| compound | space group | system | method | remark | result | measured |
|---|---|---|---|---|---|---|
| MgCN₂ | R3̄m, rhombohedral | uniaxial [0001] strain of +0.5% | hybrid DFT (HSE06) | - | theoretical smallest direct gap 5.925 eV; energy relative to the unstrained cell 0.276 meV/atom; uniaxial stress, positive in tension 1.793 GPa | - |
| In₃Sr | R3̄m, rhombohedral | - | DFT (LDA) | - | density of states within about 0.2 eV of the Fermi level 0.386 states/eV per atom; mean Fermi velocity 7.304 10⁵ m/s | - |
| Ba2PtZnN | P4/mmm | - | SevenNet-l3i5 (machine-learned potential) | - | lowest optical phonon at the zone centre (negative if imaginary) 44.88 cm⁻¹ | - |
| Cu₄Zr₃Si₂ | P6̄2m, hexagonal | - | hybrid DFT (HSE06) | - | formation energy -0.57 eV per atom | - |
| AlWMo₂ | Fm3̄m, cubic | fixed Ti₂WAl cell | hybrid DFT (HSE06) | - | density of states within about 0.2 eV of the Fermi level 0.658 states/eV per atom; mean Fermi velocity 4.496 10⁵ m/s | - |
| BaLaCuS2Se | Cmcm | - | DFT (PBEsol) | - | theoretical smallest direct gap 1.349 eV | - |
| CdB₂TiO₆ | R3̄, rhombohedral | - | r²SCAN+rVV10 | - | formation energy -2.63 eV per atom | - |
| ZrCa₂O₄ | Pbam, orthorhombic | - | DFT (r2SCAN) | - | mean electron effective mass 0.96 electron masses | - |
| Ga₃CuSb₂Se₂ | P4̄m2, tetragonal | - | DFT (r2SCAN) | - | formation energy -0.35 eV per atom | - |
| AlIrRuHf | F4̄3m, cubic | uniaxial [111] strain of +1% | GW (G₀W₀@HSE06) | - | theoretical smallest direct gap 0.778 eV | - |
| InSbS₃ | C2/m, monoclinic | - | optB88-vdW | doubtful: it includes the strain energy of another functional's geometry | formation energy -0.48 eV per atom | - |
| PbHfSe₃Te | P3m1, trigonal | biaxial ε∥ = +0.8%, (0001) plane | rVV10 | - | density of states within about 0.2 eV of the Fermi level 0.314 states/eV per atom; energy relative to the unstrained cell 0.899 meV/atom; mean in-plane stress, positive in tension 0.649 GPa | - |
| Au₂KCsF₈ | Imm2, orthorhombic | - | DFT (PBEsol) | - | formation energy -1.76 eV per atom | - |
| Li₃PSe₄ | P4̄3m, cubic | - | DFT (LDA) | - | static dielectric constant 4.4 | - |
| tetragonal IrV | - | biaxial ε∥ = +0.5%, (100) plane | DFT (PBEsol) | - | volume 13.5 Å³ per atom | unstrained IrV (P4/mmm): volume = 14.00 Å³/atom (diffraction) |
| orthorhombic FeS₂ | - | - | DFT (r2SCAN) | - | theoretical smallest direct gap 1.654 eV | - |
| bct Si | I4/mmm, tetragonal | uniaxial [001] strain of -0.75% | SCC-DFTB (tight binding) | - | volume 21.5 Å³ per atom | unstrained Si (Fd-3m): volume = 20.02 Å³/atom (298 K, diffraction) |
| Sn₄GaZnCo₆ | P6/mmm, hexagonal | - | GAM | doubtful | formation energy 0.09 eV per atom | - |
| L12 Fe₃Ge | - | - | DFT (r2SCAN) | - | net magnetic moment 1.95 μB per atom | saturation moment per atom = 1.65 μB (cubic L1_2 (ε1), 0 K) |
| In₂AgPS₂ | I4̄m2, tetragonal | - | DFT (PBEsol) | - | formation energy -0.35 eV per atom | - |
| ZnCuTiMg | F4̄3m, cubic | - | HISS | without LO-TO splitting | highest zone-center phonon frequency 292 cm⁻¹ | - |
| Au3Ag2In | P-6m2 | +0.75% shear strain between [11-20] and [0001] | PET-OMAD-S (machine-learned potential) | - | lowest optical phonon at the zone centre (negative if imaginary) 29.37 cm⁻¹ | - |
| Hg₂MgS₃ | Immm, orthorhombic | fixed MgCd₂S₃ cell | DFT (LDA) | - | density of states within about 0.2 eV of the Fermi level 0.286 states/eV per atom | - |
| Fe₂Mn | Cmcm, orthorhombic | - | hybrid DFT (HSE06) | - | density of states within about 0.2 eV of the Fermi level 0.734 states/eV per atom; shear modulus (Hill average) 193.2 GPa; Young's modulus (Hill average) 489.1 GPa; Poisson's ratio (Hill average) 0.266; longitudinal speed of sound in a polycrystal 7.997 km/s; transverse speed of sound in a polycrystal 4.518 km/s | - |